DFT results

At the r2SCAN level, Pd15PtZn4 in P4/mmm, no. 123 shows a mean atomic volume of 14.6 A^3/atom.
At the r2SCAN level, LiNp3O12Tl2 in R-3m, no. 166 shows a mean atomic volume of 16.9 A^3/atom.
At the r2SCAN level, La4Ru2Zn3 in C2/m, no. 12 shows a mean atomic volume of 24.8 A^3/atom.
According to r2SCAN, MnPd4In in C2/m has a mean atomic volume of 15.7 A^3/atom.
According to r2SCAN, AlFeH6Na in P312, no. 149 has a mean atomic volume of 8.9 A^3/atom.
According to r2SCAN, Ba8Sr3 in C2/m, no. 12 has a mean atomic volume of 64.5 A^3/atom.
At the r2SCAN level, Ni4PdSc in F-43m, no. 216 shows a mean atomic volume of 12.7 A^3/atom.
At the r2SCAN level, AuCu4Sb3Sr2 in P-4m2, no. 115 shows a mean atomic volume of 21.6 A^3/atom.
According to r2SCAN+U, IrLi4MnO6 in C2, no. 5 has a mean atomic volume of 8.7 A^3/atom.
At the r2SCAN level, CuGaSc in P63/mmc, no. 194 shows a mean atomic volume of 16.4 A^3/atom.
At the r2SCAN level, Ba2O10TeV2 in Pbca, no. 61 shows a mean atomic volume of 14.1 A^3/atom.
According to r2SCAN+rVV10, Tb7MnI12 in R-3 has a mean atomic volume of 36.6 A^3/atom.
At the r2SCAN level, high-temperature Ge3Ru2 shows a mean atomic volume of 15.3 A^3/atom. As measured, Ge3Ru2 (P-4c2) has a volume of 14.76 Å³/atom (diffraction).
At the r2SCAN level, AgAs3Mg4O12 in I-42d, no. 122 shows a mean atomic volume of 11.3 A^3/atom.
At the r2SCAN level, monoclinic tricadmium tellurate shows a mean atomic volume of 12.6 A^3/atom.
At the r2SCAN level, Y3Mn2N6 in I4/mmm shows a mean atomic volume of 12.0 A^3/atom.